Calculated properties

1. ZrTiN2Cl2 in Pmm2, No. 25: PBE+D3(BJ) lattice constant a 3.394 Å, lattice constant b 4.026 Å, lattice constant c 7.921 Å, density 3.651 g/cm³, mean distance to the nearest neighbour 2.208 Å
2. Ti4Ru5Ni in P4/mmm, No. 123, (110) biaxial strain, ε = -0.5%: PBEsol calculated band gap 0.0 eV
3. CdI2-type SnSe2, uniaxial strain ∥ [1-100]: +3%: PBE+D3(BJ) lattice constant a 3.923 Å, lattice constant c 5.912 Å, density 5.932 g/cm³, mean distance to the nearest neighbour 2.732 Å, shortest distance from Sn to its first shell of neighbours 2.732 Å, longest distance from Sn to its first shell of neighbours 2.771 Å [expt.: unstrained SnSe2 (P-3m1): a = 3.808, c = 6.129 Å (powder X-ray diffraction); unstrained SnSe2 (trigonal, P-3m1): density 6.01 g/cm³]
4. CoFe in Cmm2, No. 35, (010) biaxial strain, ε = +1.5%: PBEsol lattice constant a 2.825 Å, lattice constant b 3.913 Å, lattice constant c 12.00 Å, density 8.618 g/cm³, mean distance to the nearest neighbour 2.413 Å, shortest distance from Co to its first shell of neighbours 2.413 Å [expt.: unstrained CoFe (wairauite, Pm-3m): density 8.23 g/cm³ (calculated from X-ray cell)]
5. rhombohedral BiAlO3 in R3c, No. 161, (0001) biaxial strain, ε = -2%: MACE-MPA-0 (machine-learned potential) volume 11 Å³/atom
6. YSb5O12 in R-3m, No. 166: MACE-MPA-0 (machine-learned potential) bulk modulus 94 GPa
7. PtPdSi in F-43m: PET-OMat-S (machine-learned potential) lowest optical phonon at the zone centre (negative if imaginary) 169.5 cm⁻¹
8. HfZrVSe6, sheet: LDA work function 5.8 eV
9. 9R Li, uniaxial strain ∥ [0001]: -1%: r2SCAN volume 20 Å³/atom [expt.: unstrained Li (R-3m): volume 21.06 Å³/atom (20 K, diffraction)]
10. NaMgVO4 in Cmcm, No. 63, uniaxial strain ∥ [001]: +2%: PET-OMAD-S (machine-learned potential) volume 12 Å³/atom
11. AgCoNiF6 in P42nm, No. 102: PBE+U largest spin moment on one atom 2.920 μB
12. CaZrO2Se in P4/mmm: LDA formation energy -2.7 eV/atom
13. tetragonal KNbO3, (001) biaxial strain, ε = -2.4%: r2SCAN (remark: doubtful: it relaxed to a cell whose proportions differ from the given one's by over 8%) energy relative to the unstrained cell 16.40 meV/atom, mean in-plane stress, positive in tension -7.595 GPa
14. MoNb5CN5 in P3m1, at 8 GPa: PBE density of states within about 0.4 eV of the Fermi level 0.483 states/eV per atom
15. ZrTa2 in Fd-3m: PBEsol density 12.75 g/cm³, mean distance to the nearest neighbour 2.911 Å, lattice constant a 7.786 Å, mean distance from the Zr site to its 16 nearest neighbours 3.264 Å
16. Sc2Ni12P7 in P-6, No. 174: PBE magnetic moment 0.0 μB/atom